* FeCoSb4 [P2/m]: PET-OMat-S (machine-learned potential) formation energy per atom -0.09 eV/atom
* Li8GeO6 [R-3], on the lattice of Li8SnO6: GGA-PBEsol mean nearest-neighbour distance 1.952 Å, mean Ge-site bond distance (CN = 6) 1.990 Å
* WSSe [P-6m2]: PBE+D3(BJ) a-axis lattice constant 3.212 Å, lattice constant c 12.45 Å, D_calc 8.800 g/cm3, mean nearest-neighbour distance 2.472 Å
* LiAu2CuSe2 [P-6m2]: PBE+SOC (remark: doubtful: it includes the strain energy of another functional's geometry) formation energy per atom -0.08 eV/atom
* Ga5AlN6 [P3m1], -1.5% biaxial strain in the (0001) plane: r2SCAN meta-GGA calculated min. direct gap 2.669 eV
* BaFe2P2Br2 [C2/m]: MACE-MPA-0 (machine-learned potential) volume per atom 23.3 Å³ per atom
* WCS [C2/m], at 2.5 GPa: r2SCAN meta-GGA a-axis lattice constant 8.311 Å, unit-cell edge length b 3.083 Å, lattice constant c 6.505 Å, D_calc 10.73 g/cm3, mean nearest-neighbour distance 2.066 Å, shortest W–neighbor distance in the first coordination shell 2.183 Å
* ordered Ta0.5Nb0.5P [Pmm2], Pmm2 order with 38% unlike pairs: PET-OMAD-S (machine-learned potential) formation energy per atom -1.07 eV/atom
* 2H-Si0.5Ge0.5: DFT-LDA bulk modulus B0 86 GPa
* Ge3N4 [I-43d]: GGA-PBEsol lowest optical phonon frequency at Γ (imaginary shown as negative) 141.8 1/cm, mean electronic dielectric constant ε∞ 5.747, n_avg (long-wavelength limit, mean over directions) 2.397, linear birefringence (e-ray index minus o-ray index) 0.000; vs lab value: Ge3N4 (Fd-3m): refractive index = 2.4 (Brillouin scattering combined with laser ultrasonics)
* Na2CdSnSe4 [C2/m], -1.5% biaxial strain in the (010) plane: GGA-PBEsol calculated min. direct gap 0.398 eV
* ordered Sn0.25Ge0.75 [P-6m2]: GGA-PBEsol formation energy per atom 0.05 eV/atom
* AuCuSn2 [P-31m], +1.2% uniaxial strain along [1-100]: GGA-PBEsol D(E) averaged from about 0.4 eV below to about 0.4 eV above EF 0.343 states/eV per atom, strain energy per atom 0.522 meV/atom, uniaxial stress σ (positive in tension) 0.700 GPa
* ordered Na0.25Li0.75H [Pmmm]: GGA-PBEsol formation energy per atom -0.34 eV/atom
* MoTe2, nanosheet: HSE06@PBE calculated min. direct gap 1.668 eV
* In2GaAl3P6 [P-4m2], -3% biaxial strain in the (110) plane: optB88-vdW (remark: doubtful) electron effective mass 0.30 m₀
* CdAlGaTe4 [I-4]: GGA-PBE calculated min. direct gap 1.469 eV
* HfSi5N8 [I-4]: GFN1-xTB (tight binding) electron effective mass 4.35 m₀
* MoCr3Si4 [R3]: MACE-MPA-0 (machine-learned potential) bulk modulus B0 184 GPa
* NiSBr, nanosheet: rSCAN D(E) averaged from about 0.2 eV below to about 0.2 eV above EF 0.588 states/eV per atom
* AcCl3 [P63/m], on the lattice of AcBr3: GGA-PBEsol electron effective mass 1.36 m₀
* Al6Sb5As [Pm], +3% uniaxial strain along [100]: RPBE calculated E_gap 0.68 eV
* MgSnN2 [P3m1], at 12 GPa: HSE06 hybrid DFT calculated min. direct gap 1.109 eV; vs lab value: MgSnN2 (alloy, Fm-3m) at ambient pressure: band gap = 2.3 eV
* Co2Ag2In3Al3 [Pm]: GGA-PBE (remark: doubtful) D(E) averaged from about 0.2 eV below to about 0.2 eV above EF 0.331 states/eV per atom
* HfS2 [P42/nmc]: GGA-PBE (remark: doubtful) lowest optical phonon frequency at Γ (imaginary shown as negative) -72.12 1/cm, mean electronic dielectric constant ε∞ 11.82; vs lab value: HfS2 (CdI2 type, P-3m1): electronic permittivity = 5.3 (in the basal plane, 298 K, infrared reflectance)
* Fe3Sn [Fm-3m]: rSCAN D(E) averaged from about 0.2 eV below to about 0.2 eV above EF 0.930 states/eV per atom, ⟨vF⟩ 3.092 10⁵ m/s, spin polarisation in the vicinity of the Fermi level -65.04 %, max. atomic spin moment ms 2.797 Bohr magnetons; vs lab value: Fe3Sn (D0_19, P63/mmc): ordered moment = 2.27 μB (for Fe, 77 K)
* Au4In7Sb [Amm2], at 3 GPa: DFT-LDA volume per atom 22.2 Å³ per atom
* MgCdCo2O4 [Pm]: GGA-PBEsol volume per atom 12.5 Å³ per atom
* WC-type MoP: GGA-PBE volume per atom 14.5 Å³ per atom; vs lab value: volume = 14.35 Å³/atom (diffraction)
* SnMoS2Se2, sheet: GGA-PBE a-axis lattice constant 3.439 Å, unit-cell edge length b 6.443 Å, mean nearest-neighbour distance 2.501 Å, distance between the outermost atomic planes 3.282 Å
* NaOsCa2O6 [Fm-3m]: rVV10 total magnetic moment per atom 0.05 μB per atom
* TiPtS2Se2, nanosheet: HSE06 hybrid DFT calculated min. direct gap 0.811 eV